First-principles data

hexagonal In₃PtRh₂Mg₃ [P-62m] was studied in PET-OMat-S (machine-learned potential), where its elastic constant C44 equals 40.15 GPa, its Poisson's ratio (Hill average) equals 0.333, its longitudinal speed of sound in a polycrystal equals 4.054 km/s, its transverse speed of sound in a polycrystal equals 2.030 km/s and its elastic Debye temperature equals 257.0 K.
rhombohedral HgCd₄Te₅ [R3m] was studied in PET-MAD-S 1.6+D3(BJ) (machine-learned potential), where its elastic constant C44 equals 9.15 GPa, its Poisson's ratio (Hill average) equals 0.379, its longitudinal speed of sound in a polycrystal equals 2.963 km/s, its transverse speed of sound in a polycrystal equals 1.309 km/s and its elastic Debye temperature equals 135.0 K.
Within PBEsol, hexagonal Zr₆Si₂Al [P-62m] is found to have an elastic constant C44 of 68.04 GPa, a Poisson's ratio (Hill average) of 0.308, a longitudinal speed of sound in a polycrystal of 5.705 km/s, a transverse speed of sound in a polycrystal of 3.004 km/s and an elastic Debye temperature of 370.2 K.
trigonal Mg₂GeO₄ [P-3m1] was studied in rigid-ion Morse (force field), where its elastic constant C44 equals 53.80 GPa, its highest zone-centre vibration of the computed cell equals 882.6 cm⁻¹, its Poisson's ratio (Hill average) equals 0.307, its longitudinal speed of sound in a polycrystal equals 6.685 km/s, its transverse speed of sound in a polycrystal equals 3.529 km/s and its elastic Debye temperature equals 521.9 K. Experimentally, Mg2GeO4 (Pnma) has a transverse speed of sound of 4.22 km/s (polycrystal, 98.3% dense, 293 K, ultrasonic). Experimentally, Mg2GeO4 (olivine structure, Pnma) has a longitudinal speed of sound of 7.31 km/s (polycrystal, bulk density 4.038 g/cm3).
Within SevenNet-0 (machine-learned potential), tetragonal Sc₂CuLiS₄ [I-42m] is found to have an elastic constant C44 of 18.90 GPa, a Poisson's ratio (Hill average) of 0.361, a longitudinal speed of sound in a polycrystal of 5.098 km/s, a transverse speed of sound in a polycrystal of 2.378 km/s and an elastic Debye temperature of 283.1 K.
TlAsTe2 [R3m] was studied in MACE-MPA-0 (machine-learned potential), where its elastic constant C44 equals 14.50 GPa, its Poisson's ratio (Hill average) equals 0.300, its longitudinal speed of sound in a polycrystal equals 2.536 km/s, its transverse speed of sound in a polycrystal equals 1.357 km/s and its elastic Debye temperature equals 142.6 K.
KCaP [P4/nmm] was studied in PET-MAD-S 1.6 (machine-learned potential), where its elastic constant C44 equals 21.60 GPa, its Poisson's ratio (Hill average) equals 0.234, its longitudinal speed of sound in a polycrystal equals 5.309 km/s, its transverse speed of sound in a polycrystal equals 3.128 km/s and its elastic Debye temperature equals 344.2 K.
Within PET-MAD-S 1.6 (machine-learned potential), hexagonal ZnCsSb [P-6m2] is found to have an elastic constant C44 of 12.30 GPa, a Poisson's ratio (Hill average) of 0.204, a longitudinal speed of sound in a polycrystal of 3.205 km/s, a transverse speed of sound in a polycrystal of 1.954 km/s and an elastic Debye temperature of 194.0 K.